Computed values

Compound  Symmetry  System  Theory  Remark  Result  experiment
Fe5Pt3Ni2  P4/mmm  -4.5% biaxial strain in the (100) plane, other dimensions held  SevenNet-0 (machine-learned potential)  -  energy relative to the unstrained cell 81.46 meV/atom; mean in-plane stress, positive in tension -25.34 GPa  -
Y4As3F3  P2/m  -  SevenNet-0 (machine-learned potential)  without LO-TO splitting  highest zone-center phonon frequency 421 cm⁻¹  -
HgSO4  F-43m  at 8 GPa  PBE  -  volume 22.9 Å³ per atom  HgSO4 (Pmn21) at ambient pressure: volume 12.59 Å³/atom (diffraction)
zinc blende AlP  F-43m  -  GW (G₀W₀@PBE)  -  calculated band gap 2.38 eV  band gap 2.45 eV (zincblende, 298 K, indirect)
AgThCuS3  Cmcm  in the unit cell of KThCuS3  r²SCAN  -  mean distance to the nearest neighbour 2.517 Å; mean distance from the Ag site to its 6 nearest neighbours 2.831 Å  -
CaCo4O8  R-3m  -  PBEsol  -  volume 11.2 Å³ per atom  -
CrAsO4  I-4  -  PBE  -  density 3.015 g/cm³; lattice constant a 5.672 Å; lattice constant c 6.536 Å; mean distance from the Cr site to its 4 nearest neighbours 1.877 Å  -
Ba2ZrPbO6  Fm-3m  -  optB88-vdW  -  calculated band gap 2.22 eV  -
Ti4CN3  Cmmm  +2% (001) biaxial strain  GFN1-xTB (tight binding)  -  energy relative to the unstrained cell 10.33 meV/atom; mean in-plane stress, positive in tension 8.061 GPa  -
InBAl4N6  Cm  -  MACE-MPA-0 (machine-learned potential)  -  lowest optical phonon at the zone centre (negative if imaginary) -351.9 cm⁻¹  -
HfSnSSe3  P3m1  -  PBE+D3(BJ)  -  volume 24.4 Å³ per atom  -
Fe3Co4Ni5  Pmmm  -  r²SCAN  -  net magnetic moment 1.58 μB per atom  -
Pb3Ti2SnO9  Pm  -  rSCAN  -  volume 13.0 Å³ per atom  -
WZ AlAs  -  +3.6% (10-10) biaxial strain  PBEsol  -  lowest optical phonon at the zone centre (negative if imaginary) 72.11 cm⁻¹  -
Ti3Mo3Co7  R3m  -  r²SCAN  -  lattice constant a 4.702 Å; lattice constant c 25.40 Å; density 8.644 g/cm³; mean distance to the nearest neighbour 2.463 Å; shortest distance from Ti to its first shell of neighbours 2.552 Å; longest distance from Ti to its first shell of neighbours 2.861 Å  -
pyrochlore Lu2Zr2O7  Fd-3m  -  PBEsol  -  mean electron effective mass 0.55 electron masses  -
Co2AlPb2  P-3m1  -1% (0001) biaxial strain  MACE-MPA-0 (machine-learned potential)  doubtful: it relaxed to a cell whose proportions differ from the given one's by over 8%  energy relative to the unstrained cell 1.840 meV/atom; mean in-plane stress, positive in tension -1.425 GPa  -
HfZrMo4N6  P312  +0.5% (0001) biaxial strain  r²SCAN  -  calculated band gap 0.00 eV  -
As2S3  C2/m  -  PET-MAD-S 1.6+D3(BJ) (machine-learned potential)  doubtful: it relaxed to a cell whose proportions differ from the given one's by over 8%  lowest optical phonon at the zone centre (negative if imaginary) 52.99 cm⁻¹  -
Ca2BiTaO6  P4/mmm  in the unit cell of Sr2BiTaO6  PBE  -  density of states within about 0.2 eV of the Fermi level 0.092 states/eV per atom  -
InNaO  P4/mmm  +1.5% biaxial strain in the (110) plane  PBE  -  density of states within about 0.2 eV of the Fermi level 0.222 states/eV per atom; energy relative to the unstrained cell 3.259 meV/atom; mean in-plane stress, positive in tension 1.992 GPa  -
GeZr2TiO8  I-4  -  PBEsol  -  hole mass (harmonic mean over directions) 2.012 m_e  -
ScBN2  Pmmn  on the lattice of AlBN2  optB88-vdW  -  hole mass (harmonic mean over directions) 0.755 m_e  -
Na3PaF8  I4/mmm  +1.2% [001] uniaxial strain  PBEsol  -  lowest optical phonon at the zone centre (negative if imaginary) 46.23 cm⁻¹; mean electronic relative permittivity 2.261; long-wavelength refractive index (mean over directions) 1.504; birefringence (extraordinary less ordinary index) -0.012  -